Computed values

compound	symmetry	case	functional	result	expt.
MoPt	P-6m2	-	r2SCAN	density of states within about 0.2 eV of the Fermi level 0.712 states/eV per atom; mean Fermi velocity 5.979 10⁵ m/s	-
InBAs2	P3m1	-	PW91	density of states within about 0.2 eV of the Fermi level 0.162 states/eV per atom	-
NiRu2	P-3m1	-	PBE	density of states within about 0.2 eV of the Fermi level 1.390 states/eV per atom	-
CoNi	P63/mmc	-	r2SCAN	density of states within about 0.2 eV of the Fermi level 0.985 states/eV per atom; mean Fermi velocity 3.467 10⁵ m/s; spin polarisation near the Fermi level -72.68 %; largest spin moment on one atom 1.880 μB	CoNi (Fm-3m): ordered moment 1.8 μB (for Co, neutron diffraction)
TaNbN	P4/nmm	+2% biaxial strain in the (110) plane	PBE	density of states within about 0.2 eV of the Fermi level 0.615 states/eV per atom	-
Au4In3Sn	Pmm2	-1.2% uniaxial strain along [001]	PBE	density of states within about 0.2 eV of the Fermi level 0.322 states/eV per atom; uniaxial stress, positive in tension -0.568 GPa	-
rock salt titanium carbide	-	-	PBE	density of states within about 0.2 eV of the Fermi level 0.150 states/eV per atom; mean Fermi velocity 5.697 10⁵ m/s; shear modulus (Hill average) 178.9 GPa; Young's modulus (Hill average) 434.6 GPa; elastic constant C11 514.6 GPa; elastic constant C12 123.5 GPa	shear modulus 186 GPa (face centered cubic), Young's modulus 460 GPa (sound velocity), C11 513 GPa (single crystal, 298 K), C12 110 GPa (single crystal)
Ca2Au2Pb	P4/mbm	-	LDA	density of states within about 0.2 eV of the Fermi level 0.416 states/eV per atom	-